DFT results

chalcopyrite-type ZnGeP2, Br atom occupying a P lattice site (Br_P), 1 of 16 replaced by r2SCANh (remark: doubtful) => computed largest spacing between adjacent energy levels near the Fermi level 0.827 eV [experiment: undoped ZnGeP2 (I-42d): band gap = 2.0 eV (single crystal, absorption edge and electroreflectance)]
RbIO3 (space group Pmn21), F substituting for O (2-fold site), 1 in 24 by r2SCAN+D3(BJ)-ATM (remark: doubtful) => computed largest spacing between adjacent energy levels near the Fermi level 1.162 eV [experiment: undoped RbIO3 (R3m): optical gap = 4.0 eV (at an unstated temperature)]
SnSi6Ge7 (space group Cm, No. 8), Sb atom occupying a Ge lattice site (Sb_Ge) (site 7 of 7), 1 of 21 replaced by GGA-PBEsol => computed largest spacing between adjacent energy levels near the Fermi level 0.255 eV, computed energy separation between the highest filled and lowest empty states 0.000 eV
FeOBr (space group P2/c, No. 13) by r2SCANh => computed largest spacing between adjacent energy levels near the Fermi level 2.426 eV, computed energy separation between the highest filled and lowest empty states 2.426 eV, largest local magnetic moment (spin contribution) 3.962 μ_B
In2SSe2, As substituting for Se (site 1 of 2) in a sheet, 1 in 8 by r2SCAN meta-GGA => computed largest spacing between adjacent energy levels near the Fermi level 0.766 eV, computed energy separation between the highest filled and lowest empty states 0.766 eV
SnZrGe2O7 (space group C2, No. 5), neutral native Sn interstitial (Sn_i), 33-atom simulation cell by DD-r2SCANH+SOC => computed largest spacing between adjacent energy levels near the Fermi level 3.143 eV, computed energy separation between the highest filled and lowest empty states 3.143 eV
NaAg2AlF6 (space group R-3, No. 148) by HSE06 hybrid DFT => computed largest spacing between adjacent energy levels near the Fermi level 4.433 eV, computed energy separation between the highest filled and lowest empty states 4.433 eV
Ta2O5 (space group Pbam, No. 55), neutral O-site vacancy (V_O) (site 3 of 3), 28-atom simulation cell by r2SCAN meta-GGA => computed largest spacing between adjacent energy levels near the Fermi level 2.243 eV, computed energy separation between the highest filled and lowest empty states 1.436 eV [experiment: undoped Ta2O5 (phase not stated): band gap = 4.2 eV (300 K)]
WMoS2Te2 (space group R3m) by M06-2X => computed largest spacing between adjacent energy levels near the Fermi level 2.756 eV, computed energy separation between the highest filled and lowest empty states 2.756 eV
PbSnO3 (space group R-3c), Si substituting for Sn, 1 in 6 by HSE06 hybrid DFT => computed largest spacing between adjacent energy levels near the Fermi level 2.846 eV, computed energy separation between the highest filled and lowest empty states 2.846 eV [experiment: undoped PbSnO3 (Fd-3m): band gap = 2.8 eV (powder, UV-vis diffuse reflectance)]
MgPb2S2Se (space group I4/mmm, No. 139), P atom occupying a Se lattice site (P_Se), 1 of 5 replaced by HSE06 hybrid DFT (remark: doubtful: the cells may be in different spin or electronic states, so their differences needn't come from the stated change) => computed largest spacing between adjacent energy levels near the Fermi level 1.460 eV
HfSn3S5Se3 (space group Pm, No. 6), Bi atom occupying a Sn lattice site (Bi_Sn) (site 2 of 3), 1 of 9 replaced by TM => computed largest spacing between adjacent energy levels near the Fermi level 0.225 eV, computed energy separation between the highest filled and lowest empty states 0.000 eV
Cd3ZnSe3Te (space group R3m), As substituting for Te, 1 in 4 by TASK => computed largest spacing between adjacent energy levels near the Fermi level 1.847 eV, computed energy separation between the highest filled and lowest empty states 0.000 eV
NaAg3S2 (space group Fd-3m, No. 227), Au atom occupying an Ag lattice site (Au_Ag), 1 of 12 replaced by AK13 => computed largest spacing between adjacent energy levels near the Fermi level 2.220 eV, computed energy separation between the highest filled and lowest empty states 2.220 eV
Ga3Al5As7Sb (space group Cm), neutral Al vacancy (site 2 of 5), 32-atom cell by r2SCAN meta-GGA => computed largest spacing between adjacent energy levels near the Fermi level 0.752 eV, computed energy separation between the highest filled and lowest empty states 0.000 eV
ScSbSe2Te (space group P1, No. 1) by optB86b-vdW => computed largest spacing between adjacent energy levels near the Fermi level 0.690 eV, computed energy separation between the highest filled and lowest empty states 0.690 eV
ordered Mg0.5Cd0.5S (space group Pmmn, No. 59), P atom occupying a S lattice site (P_S) (next to 4 Cd and 2 Mg), 1 of 16 replaced by HSE06 hybrid DFT => computed largest spacing between adjacent energy levels near the Fermi level 1.700 eV, computed energy separation between the highest filled and lowest empty states 0.000 eV
Sr2OsH6 (space group Fm-3m, No. 225) by GGA-PBEsol => computed largest spacing between adjacent energy levels near the Fermi level 2.343 eV, computed energy separation between the highest filled and lowest empty states 2.343 eV
BaN3Cl (space group P21/m, No. 11), neutral N-site vacancy (V_N) (2-fold site), 30-atom simulation cell by r2SCAN meta-GGA => computed largest spacing between adjacent energy levels near the Fermi level 3.672 eV, computed energy separation between the highest filled and lowest empty states 0.607 eV
LaBiAl2O6 (space group Imm2) by DD-RSH-CAM => computed largest spacing between adjacent energy levels near the Fermi level 5.688 eV, computed energy separation between the highest filled and lowest empty states 5.688 eV
ordered MoS1.5Te0.5 (space group P-3m1, No. 164) by HSE06+D3(BJ) => computed largest spacing between adjacent energy levels near the Fermi level 0.731 eV, computed energy separation between the highest filled and lowest empty states 0.731 eV
Zn2Si2PAs3 (space group C2, No. 5), Te atom occupying a P lattice site (Te_P), 1 of 4 replaced by r2SCAN meta-GGA => computed largest spacing between adjacent energy levels near the Fermi level 1.331 eV, computed energy separation between the highest filled and lowest empty states 0.000 eV
CsRbAs3 (space group Fmmm, No. 69), Sr atom occupying a Cs lattice site (Sr_Cs), 1 of 6 replaced by HSE06 hybrid DFT => computed largest spacing between adjacent energy levels near the Fermi level 0.511 eV, computed energy separation between the highest filled and lowest empty states 0.000 eV
MnZn2WO6 (space group R3, No. 146) by HSE06 hybrid DFT (remark: not the ground state) => computed largest spacing between adjacent energy levels near the Fermi level 2.966 eV, computed energy separation between the highest filled and lowest empty states 2.966 eV, largest local magnetic moment (spin contribution) 4.366 μ_B